First-principles data

Formula, Space group, Case, Functional, Atomic volume [Å^3/atom], experimental value
orthorhombic MgSiN2, Pna21, +2.4% biaxial strain in the (010) plane, PET-OMat-S (machine-learned potential), 11.2, -
O4SiSn, Pmn21, Pm order with 33% unlike pairs, rigid-ion Morse (force field), 10.1, -
MgO2Zn, P3m1, +2% biaxial strain in the (0001) plane, CHGNet 0.3.0 (machine-learned potential), 12.4, -
Na4MgAg, I422, -, DFT-PBEsol, 28.9, -
NbO4Ta, Cmmm, -, DFT-PBEsol, 11.7, -
GePbSe4, Cmmm, -, SevenNet-0 (machine-learned potential), 28.8, -
MnFe4Co2, Fmm2, +0.8% biaxial strain in the (001) plane, DFT-PBE, 11.5, -
rutile O2Ti, P42/mnm, +1% biaxial strain in the (001) plane, TPSS, 10.8, unstrained O2Ti (P42/mnm): volume = 10.41 Å³/atom (diffraction)
AuCu, Amm2, -, EAM (force field), 15.1, AuCu (P4/mmm): volume = 14.39 Å³/atom (diffraction)
La3PbVO8, Cmcm, -, PBE+U, 16.4, "volume = 16.06 Å³/atom (293 K, diffraction)"
In2PSb, R3m, at 8 GPa, PET-MAD-S 1.6 (machine-learned potential), 26.7, -
SiGe7, P-43m, -0.5% biaxial strain in the (001) plane, DFT-PBE, 23.2, -